Simulation summary

PBEsol+DMFT gives Nb2 Pt1 Ta3 (Cmmm, no. 65) a calculated bandgap of 0.00 eV.
GW (G0W0@HSE06) gives Ag2 Hf1 Rb2 S4 (C222, no. 21) a calculated bandgap of 3.37 eV.
rev-vdW-DF2 predicts that VZrPt2S8 (P3m1) (at 0.5 GPa) has a calculated bandgap of 0.00 eV.
r²SCAN predicts that Ge3Si4C3 (R3m) (+1.5% uniaxial strain along [11-20]) has a calculated bandgap of 0.00 eV.
HSE predicts that CdGePSb (P1) (P1 order with 58% unlike pairs) has a calculated bandgap of 0.48 eV.
rev-vdW-DF2 predicts that InAlS2Se (Cmc21) (-1.5% biaxial strain in the (010) plane) has a calculated bandgap of 1.55 eV.
r2SCAN+rVV10 predicts that La1 N1 O2 Ti1 (I2₁2₁2₁, no. 24) has a calculated bandgap of 1.61 eV.
rev-vdW-DF2 gives Bi1 F5 N2 (Immm, no. 71) (biaxially strained by -1.5% in the (100) plane) a calculated bandgap of 2.08 eV.
HSE predicts that B1 Ni6 Sc2 (Fm3̄m, no. 225) (uniaxially strained by +1.6% along [110]) has a calculated bandgap of 0.00 eV.
GW (G0W0@r2SCAN) gives a nanosheet of Hf3 S8 Ti1 (constrained to the Hf₃TiSe₈ lattice) a calculated bandgap of 2.71 eV.
HSE06+D3(BJ) gives C₅₁H₃₃Cl₃O₄S₄ (P1, no. 1) (2 GPa) (remark: doubtful: the cell isn't fully relaxed) a calculated bandgap of 3.36 eV.
HISS predicts that Cd2 Fe1 Hg1 Te4 (Pmm2, no. 25) (uniaxially strained by +2.25% along [010]) has a calculated bandgap of 1.78 eV.
DFT-LDA gives Zr2TiS2Se4 (P3m1) a calculated bandgap of 0.00 eV.
HSE predicts that As4 Zr3 (I4̄3d, no. 220) (uniaxially strained by -2.4% along [001]) has a calculated bandgap of 0.00 eV.
HSE predicts that Cd1 K2 Si1 Te4 (Fmm2, no. 42) (+2.25% biaxial strain in (010), no Poisson relaxation) has a calculated bandgap of 1.42 eV.
r2SCAN+D3(BJ)-ATM predicts that C₈H₆Se₂ (P2₁/c, no. 14) (constrained to the C₈H₆S₂ lattice) has a calculated bandgap of 2.40 eV.
HSE12 predicts that magnesium germanium phosphide (MgGeP₂) (I4̄2d, no. 122) (+3% biaxial strain in (001), no Poisson relaxation) has a calculated bandgap of 2.32 eV. In experiments on unstrained MgGeP2 (sphalerite, F-43m), the band gap is 2.0 eV.
HSEsol gives Se2 Sn2 Ti1 Zr1 (P4mm, no. 99) (4 GPa) a calculated bandgap of 0.00 eV.
GGA-PBEsol predicts that Ca1 Ge1 Li2 Se4 (I4̄2m, no. 121) (constrained to the Li₂PbGeSe₄ lattice) has a calculated bandgap of 1.06 eV.
optPBE-vdW predicts that zinc orthovanadate (Zn₃V₂O₈) (R3̄m, no. 166) (biaxially strained by +1% in the (0001) plane) has a calculated bandgap of 2.91 eV. Experiment gives unstrained Zn3V2O8 (Cmce) a band gap of 2.96 eV (powder, UV-vis absorption edge with integrating sphere).
SCAN0 predicts that MgHg3S4 (C2/m) has a calculated bandgap of 2.08 eV.
GGA-PBEsol predicts that YInCu2Te4 (P2/m) has a calculated bandgap of 0.00 eV.
PBEsol+D3 predicts that Al5 In1 Rb4 (Imm2, no. 44) has a calculated bandgap of 0.00 eV.
PBEsol+D3(BJ) gives Al1 Ba1 F1 O4 Sr2 (I4/mcm, no. 140) (biaxially strained by -2.4% in the (110) plane) a calculated bandgap of 4.37 eV.